1. SrSnO2 in No. 36: DFT-LDA volume 16 Å3/atom
2. Ba2ZrRuO6 in No. 225, on the lattice of Ba2TiRuO6: DFT (PBEsol) second-order elastic constant C44 90.92 GPa, maximum site-projected spin moment 1.010 Bohr magnetons, ν (Hill average) 0.293, polycrystalline longitudinal sound velocity 7.343 km s⁻¹, polycrystalline transverse sound velocity 3.974 km s⁻¹, elastic-constant Debye temperature TD 568.9 K
3. GeSiCSn in No. 25: DFT (PBE) E_form 0.4 eV per atom
4. W2Mo3N5 in P-6m2, +2.4% uniaxial strain along [0001], other dimensions held: DFT (PBE) ⟨dNN⟩ 2.193 Å, minimum first-shell coordination distance d_min of N 2.167 Å, longest center-to-vertex distance in the N coordination polyhedron 2.287 Å
5. ordered Ba0.5Ca0.5TiO3 in No. 123: DFT (PBEsol) (remark: doubtful) directionally averaged hole effective mass (harmonic mean) 1.128 m_0
6. ordered PbTe0.5S0.5 in No. 166, on the lattice of In2TeS: r2SCAN meta-GGA ⟨dNN⟩ 2.921 Å, average Pb-site bond length (6 nearest neighbors) 2.974 Å
7. TiSSe in No. 156, on the lattice of ZrSSe: r2SCAN meta-GGA computed bandgap 0.4 eV
8. TiS2 (titanium disulphide), two-dimensional structure, on the lattice of SnS2: HSE06 hybrid DFT computed minimum vertical band gap 1.539 eV
9. W2BSi in No. 187: PET-MAD-S 1.6 (machine-learned potential) modulus of rigidity (Hill average) 140.3 GPa, polycrystalline Young's modulus (Hill) 352.6 GPa, second-order elastic constant C11 366.4 GPa, second-order elastic constant C12 127.4 GPa, second-order elastic constant C13 200.9 GPa, second-order elastic constant C33 412.1 GPa
10. brookite (titanium(IV) oxide), -3% uniaxial strain along [001]: DFT (PBE) volume 11 Å3/atom; vs measured: unstrained TiO2 (Pbca): volume 10.72 Å³/atom (diffraction)
11. La2Cu2Ag in P4/mbm: DFT (PBE) volume 24 Å3/atom
12. 2H-tungsten(IV) selenide, +1% biaxial strain in the (0001) plane: MACE-MPA-0+D3(BJ) (machine-learned potential) strain-induced change in total energy 2.730 meV/atom, average in-plane normal stress (+ tensile, − compressive) 2.076 GPa
13. Co3Pd in No. 44, spins ferromagnetic: TPSS mean density of states in a window of roughly ±0.4 eV centred on EF 0.930 states/eV per atom, spin polarisation in the vicinity of the Fermi level -69.23 %, maximum site-projected spin moment 1.757 Bohr magnetons
14. ordered Si0.5Ge0.5O2 in No. 65: PET-MAD-S 1.6 (machine-learned potential) (remark: without LO-TO splitting) maximum zone-center phonon frequency (no LO-TO splitting) 889 cm-1
15. SbNbC2, two-dimensional structure: HSE06@PBE computed bandgap 1.3 eV
16. GeS2 (germanium disulphide) in No. 72, +2.4% biaxial strain in the (001) plane, other dimensions held: HSE06+D3(BJ) computed bandgap 3.2 eV; vs measured: unstrained GeS2 (amorphous): optical gap 3.2 eV (298 K, approximate)